| crystal | space group | system | functional | remark | volume [Å^3/atom] | observed |
|---|---|---|---|---|---|---|
| O1 S3 Sc2 Sr1 | No. 36 | +2.25% (001) biaxial strain | HSE06 hybrid DFT | - | 20.2 | - |
| Mo1 W8 | No. 139 | - | r2SCAN meta-GGA | - | 15.9 | - |
| Nb1 Ru4 V1 Zn2 | No. 123 | [110] axis strained uniaxially by -1% | optPBE-vdW | - | 14.3 | - |
| MgZnHg4S6 | Cm | - | r2SCAN meta-GGA | - | 24.3 | - |
| D022 vanadium trialuminide | - | - | PET-OMat-S (machine-learned potential) | - | 14.7 | - |
| C₄H₄Cl₂ | No. 2 | - | rVV10 | - | 12.9 | - |
| Y4In2O | P21/m | -1% biaxial strain in the (001) plane | MACE-MPA-0 (machine-learned potential) | - | 26.1 | - |
| Ag1 Bi4 Cu2 | No. 166 | pressurized to 6 GPa | MACE-MPA-0 (machine-learned potential) | - | 22.9 | - |
| Mg2CdZnTe4 | I-42m | - | HSE06 hybrid DFT | - | 32.9 | - |
| Ni2 Ta1 | No. 227 | - | SevenNet-l3i5 (machine-learned potential) | - | 12.9 | Ni2 Ta1 (I4/mmm): volume = 13.11 Å³/atom (diffraction) |
| Pt1 S3 Se1 V1 | No. 156 | AFM stacking of FM (101̄0) layers | r2SCAN+D3(BJ) | - | 19.2 | - |
| MgCd3O4 | Pmmm | -1.5% biaxial strain in the (001) plane | PET-OMat-S (machine-learned potential) | - | 12.6 | - |
| Li4B4TeSSe6 | P1 | - | r2SCAN meta-GGA | - | 17.9 | - |
| Co10 Fe1 Ni1 | No. 25 | pressurized to 5 GPa | PET-OMat-S (machine-learned potential) | - | 10.0 | - |
| ordered Mg₀.₂₅Cd₀.₇₅Te | No. 160 | - | HSE06 hybrid DFT | - | 34.9 | - |
| manganese tetraboride | No. 71 | -2.4% (100) biaxial strain | DFT (PBEsol) | - | 6.9 | unstrained MnB4 (C2/m): volume = 7.33 Å³/atom (diffraction) |
| SnSiC4P8 | P-43m | - | r2SCAN meta-GGA | - | 59.7 | - |
| Sb4 Si1 Te7 | No. 164 | -1.2% (0001) biaxial strain | r2SCAN+rVV10 | - | 31.1 | - |
| Sn4 Te10 V1 | No. 164 | [112̄0] axis strained uniaxially by -2% | r2SCAN+D3(BJ) | doubtful: it relaxed to a cell whose proportions differ from the given one's by over 8% | 31.0 | - |
| NbMoCo | P3m1 | - | r2SCAN meta-GGA | - | 15.1 | - |
| Cu3 Zr5 | No. 123 | +0.5% (001) biaxial strain | DFT (PBEsol) | - | 18.3 | - |
| Pd4 Si4 Ti3 | No. 71 | - | r2SCAN meta-GGA | - | 15.0 | - |
| ordered In₀.₅Sc₀.₅N | No. 164 | ordered P3̄m1 structure with 50% unlike-atom pairs | DFT (PBEsol) | - | 13.9 | - |
| Ti2NiSi2 | P4/mbm | - | HSE12+SOC | - | 13.5 | - |